First-principles data

formula & space group & method & remark & calculated bandgap [eV] & experiment \\
\hline
orthorhombic Ca$_4$Au$_3$Al & Pmm2 & r2SCAN & - & 0.00 & - \\
trigonal NiPdBi$_2$ & P$\bar{3}$m1 & r2SCAN & - & 0.00 & - \\
tetragonal NaGdCu$_2$F$_8$ & I422 & HSE06 & - & 5.26 & - \\
Cs2Li2TiSe4 & C222 & HSE06 & - & 2.86 & - \\
tetragonal ZrTiO$_4$ & I4$_1$/a & HSE06 & - & 4.88 & ZrTiO4 (alloy, Pbcn): band gap = 3.65 eV (diffuse reflectance at room temperature) \\
bixbyite-type Tb$_2$O$_3$ & - & HSE06 & 4f levels left out & 5.43 & band gap = 3.8 eV \\
BaCoRuO5 & P-1 & HSE06 & - & 1.68 & - \\
SrTiF5 & P21/c & r²SCAN+U & - & 2.01 & - \\
monoclinic K$_3$PuP$_2$S$_8$ & P2$_1$/c & HSE06 & - & 2.79 & - \\
trigonal Ca$_2$H$_3$Br & P$\bar{3}$m1 & HSE06 & - & 2.54 & - \\
monoclinic TlRaVS$_4$ & P2$_1$/m & r²SCAN+rVV10 & - & 1.82 & - \\
hexagonal YN & P6$_3$/mmc & HSE06 & - & 1.69 & YN (Fm-3m): band gap = 1.5 eV \\